Compound, Space group, System, Method, Remark, Result, experiment
Mn3GaN, Pm-3m, -0.8% biaxial strain in the (001) plane, DFT-PBEsol, -, volume 10 Å^3/atom, unstrained Mn3GaN (Pm-3m): volume = 11.85 Å³/atom (diffraction)
tetragonal barium tin tetrafluoride, -, +1% strain applied along the [110] axis, PBE+D3(BJ), -, mean lateral strain ε_lat -0.409 %, -
tetragonal Ti2ZrHfO8, "P-4m2, #115", -0.8% (110) biaxial strain, DFT-PBEsol, -, frequency of the lowest Γ-point optical mode (negative values denote imaginary frequencies) -128.6 cm-1; ε∞ (isotropic average) 5.512; mean long-wavelength refractive index 2.348, -
chalcopyrite copper aluminium diselenide, -, "under biaxial strain of +3% in the (001) plane, other dimensions fixed", DFT-PBEsol, doubtful, ε∞ (isotropic average) 8.645; mean long-wavelength refractive index 2.940, "unstrained CuAlSe2 (I-42d): electronic permittivity = 6.3 (298 K, from refractive index squared); unstrained CuAlSe2 (chalcopyrite, I-42d): refractive index = 2.6"
monoclinic Sn2Hf2S7Te, "Cm, #8", at a pressure of 2 GPa, DFT-r2SCAN, -, cell length a 12.71 Å; lattice parameter b 7.366 Å; unit cell dimension c 7.302 Å; ρ_calc 5.537 g/cm³; average nearest-neighbor distance 2.549 Å; shortest Te nearest-neighbour distance 2.807 Å, -
rock-salt lead(II) selenide, -, -, DFT-PBE, -, bulk modulus 47 GPa, "bulk modulus = 47.7 GPa (cubic, from single-crystal elastic constants)"
trigonal AlNbTiC, "P-3m1, #164", "uniaxially strained by +2.4% along [1-100], zero transverse strain", DFT (LDA), "doubtful: the k-mesh, or the interpolation on it, may be too coarse", density of states N(E) averaged over approximately EF ± 0.2 eV 0.310 states/eV per atom, -
rhombohedral TiSnPb2O6, "R3m, #160", -, DFT-PBEsol, -, ρ_calc 8.662 g/cm³; average nearest-neighbor distance 2.073 Å; cell length a 5.669 Å; unit cell dimension c 13.99 Å; mean bond length between the Sn site and its 6 nearest neighbours 2.064 Å, -
rhombohedral SnSiGe2, "R3m, #160", -1.2% strain applied along the [0001] axis, DFT-PBEsol, -, mean lateral strain ε_lat 0.224 %, -
ReSTe, P-6m2, at 4 GPa, PBE+D3(BJ), -, dilatation ΔV/V -6.537 %, -
CdZnSSe, P3m1, -1.5% biaxial strain in the (11-20) plane, DFT-PBE, -, volume 25 Å^3/atom, -
trigonal Al10WNb, "P312, #149", "under biaxial strain of +1.5% in the (0001) plane, other dimensions fixed", MACE-MPA-0 (machine-learned potential), -, total energy per atom referenced to zero strain 6.661 meV/atom; mean in-plane normal stress in the tension-positive convention 4.386 GPa, -
tetragonal RuHfSr2O6, "P4/mbm, #127", -, DFT-r2SCAN, -, cell length a 5.593 Å; unit cell dimension c 8.153 Å; ρ_calc 7.171 g/cm³; average nearest-neighbor distance 2.126 Å; shortest Ru nearest-neighbour distance 1.979 Å; distance from Ru to its farthest first-shell neighbor 2.015 Å, -
germanium-III, -, "uniaxially strained by +2.4% along [110], zero transverse strain", CHGNet 0.3.0 (machine-learned potential), doubtful: it relaxed to a cell whose proportions differ from the given one's by over 8%, frequency of the lowest Γ-point optical mode (negative values denote imaginary frequencies) 20.22 cm-1, -
WTiO4, Pnc2, -2.4% uniaxial strain along [100], DFT-PBEsol, -, density of states N(E) averaged over approximately EF ± 0.4 eV 0.616 states/eV per atom; total energy per atom referenced to zero strain 5.193 meV/atom; uniaxial stress σ (positive in tension) -6.283 GPa, -
tetragonal Li6O2ClBr, "P4/mmm, #123", +1% (001) biaxial strain, DFT-PBEsol, -, frequency of the lowest Γ-point optical mode (negative values denote imaginary frequencies) 108.4 cm-1, -